{"formula": "C22H14N2", "sg": "P21/c, No. 14", "case": "P = 3 GPa", "xc": "DD-RSH-CAM", "theoretical minimum direct band gap [eV]": 3.329}
{"formula": "SnTe", "sg": "P63/mmc, No. 194", "xc": "r2SCAN-L", "DOS within ~0.2 eV of EF [states/eV per atom]": 0.141}
{"formula": "BaMg2P2O8", "sg": "P-3, No. 147", "case": "biaxial ε∥ = -2%, (0001) plane", "xc": "rSCAN", "me* [m_e]": 0.52}
{"formula": "Ge2SeTe", "case": "sheet, -1.5% biaxial strain in its plane", "xc": "DFT (LDA)", "remark": "doubtful", "E_vac − E_CBM [eV]": 3.73}
{"formula": "Pd5CuAg4", "sg": "P4/mmm, No. 123", "case": "same cell size and shape as Pd5CuIn4", "xc": "DFT-PBEsol", "theoretical band gap [eV]": 0.00}
{"formula": "MnCoAl", "sg": "I4mm, No. 107", "xc": "WC", "theoretical band gap [eV]": 0.00}
{"formula": "SeO2", "sg": "P21, No. 4", "xc": "SevenNet-l3i5+D3(BJ) (machine-learned potential)", "remark": "doubtful: it relaxed to a cell whose proportions differ from the given one's by over 8%", "E_form [eV/atom]": -0.71, "experimental value": "SeO2 (P42/mbc): formation enthalpy = -225.35 kJ/mol (298 K)"}
{"formula": "Rb2CuCl3", "sg": "I4/mmm, No. 139", "xc": "hybrid DFT (HSE06)", "mass density [g/cm3]": 2.985, "mean NN distance [Å]": 2.578, "unit-cell parameter a [Å]": 4.695, "lattice parameter c [Å]": 17.21, "average Rb-site bond length (6 nearest neighbors) [Å]": 3.301}
{"formula": "PdZn", "sg": "Pmmn, No. 59", "xc": "DFT (LDA)", "V/N [Å^3/atom]": 13.7, "experimental value": "PdZn (P4/mmm): volume = 14.06 Å³/atom (diffraction)"}
{"formula": "Tl2MgBr2Cl2", "sg": "I4/mmm, No. 139", "xc": "hybrid DFT (HSE06)", "theoretical band gap [eV]": 4.46}
{"formula": "Ga3BP4", "sg": "I-42m, No. 121", "case": "ordered, space group Fmm2", "xc": "hybrid DFT (HSE06)", "theoretical band gap [eV]": 1.91}
{"formula": "Y4Ta2O11", "sg": "P-1, No. 2", "xc": "DFT (r2SCAN)", "mass density [g/cm3]": 6.922, "mean NN distance [Å]": 2.062, "unit-cell parameter a [Å]": 6.352, "lattice constant b [Å]": 7.375, "lattice parameter c [Å]": 9.151, "Y-site bond distance averaged over the first neighbor shell [Å]": 2.309}
{"formula": "GaAl2P3", "sg": "P3m1, No. 156", "case": "-1.6% [0001] uniaxial strain", "xc": "DFT (r2SCAN)", "remark": "without LO-TO splitting", "top zone-centre optical mode [1/cm]": 460}
{"formula": "V5Ru3", "sg": "P4/mmm, No. 123", "case": "biaxial ε∥ = +0.75%, (001) plane", "xc": "PET-OMat-S (machine-learned potential)", "energy relative to the unstrained structure [meV/atom]": 1.849, "mean in-plane stress σ∥ (positive = tensile) [GPa]": 2.958}
{"formula": "ordered In0.5Al0.5Te", "sg": "Cm, No. 8", "case": "-1.5% [100] uniaxial strain", "xc": "SevenNet-l3i5 (machine-learned potential)", "energy relative to the unstrained structure [meV/atom]": 0.773, "uniaxial stress (tension positive) [GPa]": -0.496}
{"formula": "Re6CoNi", "sg": "P-6m2, No. 187", "xc": "DFT (r2SCAN)", "reflectance R at λ = 589 nm [%]": 65.40, "refractive index at a wavelength of 193 nm": 1.254}
{"formula": "Al3P2As", "sg": "C2/m, No. 12", "case": "ordered, space group C2/m", "xc": "rVV10", "remark": "doubtful: it includes the strain energy of another functional's geometry", "E_form [eV/atom]": -0.23}
{"formula": "ordered Zn0.5Hg0.5Se0.25Te0.75", "sg": "Cm, No. 8", "xc": "DFT (r2SCAN)", "E_form [eV/atom]": -0.39}
{"formula": "TaCo2", "sg": "Fd-3m, No. 227", "case": "P = 12 GPa", "xc": "DFT (r2SCAN)", "DOS within ~0.2 eV of EF [states/eV per atom]": 0.789, "spin polarisation near the Fermi level [%]": 20.97, "max. atomic spin moment ms [Bohr magnetons]": 1.439}
{"formula": "Pb3MgS4", "sg": "P4/mmm, No. 123", "case": "biaxial ε∥ = +3%, (001) plane", "xc": "hybrid DFT (HSE06)", "unit-cell parameter a [Å]": 4.260, "lattice parameter c [Å]": 11.47, "mass density [g/cm3]": 6.176, "mean NN distance [Å]": 2.734, "smallest first-neighbour distance of magnesium [Å]": 2.558, "maximum distance from Mg to its first-shell neighbors [Å]": 3.012}
{"formula": "WO2", "sg": "Fm-3m, No. 225", "xc": "rMS-RPBEl", "DOS within ~0.2 eV of EF [states/eV per atom]": 1.534, "average vF [10⁵ m/s]": 2.016, "total energy with respect to the rutile-type structure [meV/atom]": 535.4}
{"formula": "NbO", "sg": "P4/nmm, No. 129", "xc": "SevenNet-0 (machine-learned potential)", "remark": "doubtful: the cell is unstable against strain in DFT", "second-order elastic constant C44 [GPa]": 29.02, "Poisson's ratio (Voigt–Reuss–Hill average)": 0.400, "isotropic aggregate VP [km s⁻¹]": 5.812, "polycrystalline shear wave velocity [km s⁻¹]": 2.370, "θD from the mean sound velocity [K]": 355.2, "experimental value": "NbO (ordered defect NaCl, Pm-3m): Debye temperature = 657 K (calorimetric, extrapolated to 0 K)"}
{"formula": "ordered Ba0.5Ca0.5N2", "sg": "C2, No. 5", "case": "under +4.5% shear between [001] and [010]", "xc": "WC", "DOS within ~0.2 eV of EF [states/eV per atom]": 0.441}
{"formula": "Mg2NiAl", "sg": "P63/mmc", "case": "-1.5% uniaxial strain along [1-100]", "xc": "hybrid DFT (HSE06)", "DOS within ~0.2 eV of EF [states/eV per atom]": 0.250, "energy relative to the unstrained structure [meV/atom]": 0.952, "uniaxial stress (tension positive) [GPa]": -1.477}